Calculated properties

Calculations on double perovskite Cs2AgAlBr6 (space group Fm-3m) with HSEsol yield a calculated smallest direct band-gap energy E<sub>g</sub>,dir of 2.37 eV and a crystal density of 4.83 g/cm³.

With HSEsol, we obtain for tetragonal SnCaAs<sub>2</sub> (space group I-42d) a calculated smallest direct band-gap energy E<sub>g</sub>,dir of 1.34 eV and a crystal density of 4.46 g/cm³.

Calculations on orthorhombic InBiTe (space group Pbam) with DFT-HSE06 yield a calculated smallest direct band-gap energy E<sub>g</sub>,dir of 0.77 eV and a calculated energy gap including spin-orbit interaction of 0.25 eV.

With DFT-HSE06, we obtain for GeAs4Te7 (space group P-3m1) a calculated smallest direct band-gap energy E<sub>g</sub>,dir of 0.50 eV and a calculated energy gap including spin-orbit interaction of 0.10 eV.

Calculations on monoclinic Ga2S3 (space group Cc) with r²SCANh yield a calculated smallest direct band-gap energy E<sub>g</sub>,dir of 3.00 eV, a crystal density of 3.57 g/cm³ and a decomposition energy (negative if stable) of -33 meV/atom. Measurements on it find a band gap of 3.2 eV and a density of 3.7 g/cm³.

Calculations on 1T-PtS2 (space group P-3m1) with DFT-HSE06 yield a calculated smallest direct band-gap energy E<sub>g</sub>,dir of 1.61 eV and a calculated energy gap including spin-orbit interaction of 1.30 eV. As measured, it has a band gap of 0.7 eV (powder, quoted from Hulliger).

Calculations on tetragonal HgTl<sub>2</sub>SiTe<sub>4</sub> (space group I-42m) with DFT-HSE06 yield a calculated smallest direct band-gap energy E<sub>g</sub>,dir of 1.03 eV and a calculated energy gap including spin-orbit interaction of 0.77 eV.

With DFT-HSE06, we obtain for ZnMnO3 (space group R-3) a calculated smallest direct band-gap energy E<sub>g</sub>,dir of 3.51 eV, a crystal density of 5.73 g/cm³ and a decomposition energy (negative if stable) of 18 meV/atom.

With DFT-HSE06, we obtain for gittinsite (ZrCaSi<sub>2</sub>O<sub>7</sub>) a calculated smallest direct band-gap energy E<sub>g</sub>,dir of 6.62 eV.

Calculations on RbPrZnSe3 (space group Cmcm) with DFT-HSE06 (remark: 4f levels left out) yield a calculated smallest direct band-gap energy E<sub>g</sub>,dir of 2.85 eV and a calculated energy gap including spin-orbit interaction of 2.76 eV.

With r²SCAN+U, we obtain for orthorhombic Mo<sub>4</sub>Gd<sub>4</sub>O<sub>11</sub> (space group Pbam) a calculated smallest direct band-gap energy E<sub>g</sub>,dir of 1.78 eV and a calculated energy gap including spin-orbit interaction of 1.45 eV.

Calculations on tetragonal ordered In<sub>0.75</sub>Al<sub>0.25</sub>P (space group I-42m) with DFT-HSE06 yield a calculated smallest direct band-gap energy E<sub>g</sub>,dir of 2.00 eV, a calculated energy gap including spin-orbit interaction of 1.97 eV, a crystal density of 4.24 g/cm³ and a decomposition energy (negative if stable) of 5 meV/atom. Experimentally, In0.75Al0.25P (alloy, P63mc) has a band gap of 2.05 eV (nanostructure, 300 K, cathodoluminescence).

Calculations on orthorhombic TlP<sub>5</sub> (thallium pentaphosphide) (space group Pmc2<sub>1</sub>) with DFT-HSE06 yield a calculated smallest direct band-gap energy E<sub>g</sub>,dir of 1.88 eV and a calculated energy gap including spin-orbit interaction of 1.68 eV.

With DFT-r2SCAN, we obtain for Sr4Ni3O9 (space group P321) a calculated smallest direct band-gap energy E<sub>g</sub>,dir of 1.02 eV and a calculated energy gap including spin-orbit interaction of 0.93 eV.

With DFT-HSE06, we obtain for CdZn2S3 (space group Cc) a calculated smallest direct band-gap energy E<sub>g</sub>,dir of 2.82 eV and a calculated energy gap including spin-orbit interaction of 2.80 eV.

Calculations on rhombohedral RhLa<sub>3</sub>O<sub>6</sub> (space group R-3) with DFT-HSE06 yield a calculated smallest direct band-gap energy E<sub>g</sub>,dir of 3.51 eV, a calculated energy gap including spin-orbit interaction of 3.43 eV, a crystal density of 6.62 g/cm³ and a decomposition energy (negative if stable) of 55 meV/atom.

With DFT-HSE06, we obtain for tetragonal In<sub>5</sub>AgSe<sub>4</sub>S<sub>4</sub> (space group P-42m) a calculated smallest direct band-gap energy E<sub>g</sub>,dir of 1.38 eV and a calculated energy gap including spin-orbit interaction of 1.19 eV.

With HSEsol, we obtain for tetragonal BeMgTe<sub>2</sub> (space group I-42d) a calculated smallest direct band-gap energy E<sub>g</sub>,dir of 2.71 eV, a crystal density of 4.44 g/cm³ and a decomposition energy (negative if stable) of 37 meV/atom.

Calculations on orthorhombic ZrBi<sub>2</sub>O<sub>5</sub> (space group Pnma) with DFT-HSE06 yield a calculated smallest direct band-gap energy E<sub>g</sub>,dir of 2.46 eV, a calculated energy gap including spin-orbit interaction of 2.09 eV, a crystal density of 9.17 g/cm³ and a decomposition energy (negative if stable) of 77 meV/atom.

With DFT-HSE06, we obtain for tetragonal AlCuSiSe<sub>4</sub> (space group I-4) a calculated smallest direct band-gap energy E<sub>g</sub>,dir of 3.23 eV, a crystal density of 4.37 g/cm³ and a decomposition energy (negative if stable) of 21 meV/atom. Experiment gives AlCuSiSe4 (tetragonal) a density of 4.23 g/cm³.

With DFT-HSE06, we obtain for monoclinic CdPb<sub>2</sub>TeO<sub>6</sub> (space group P2<sub>1</sub>/c) a calculated smallest direct band-gap energy E<sub>g</sub>,dir of 3.40 eV, a calculated energy gap including spin-orbit interaction of 3.28 eV, a crystal density of 8.74 g/cm³ and a decomposition energy (negative if stable) of 29 meV/atom. Measurements on CdPb2TeO6 (monoclinic) find a density of 8.932 g/cm³ (calculated from X-ray cell).

With DFT-HSE06, we obtain for hexagonal ZnSrOSe (space group P6<sub>3</sub>mc) a calculated smallest direct band-gap energy E<sub>g</sub>,dir of 3.19 eV.

Calculations on monoclinic CaV<sub>2</sub>O<sub>6</sub> (calcium metavanadate) (space group C2/m) with HSEsol yield a calculated smallest direct band-gap energy E<sub>g</sub>,dir of 4.70 eV, a crystal density of 3.04 g/cm³ and a decomposition energy (negative if stable) of -24 meV/atom.

With DFT-HSE06, we obtain for FeNbTe3 (space group P21/m) a calculated smallest direct band-gap energy E<sub>g</sub>,dir of 0.46 eV.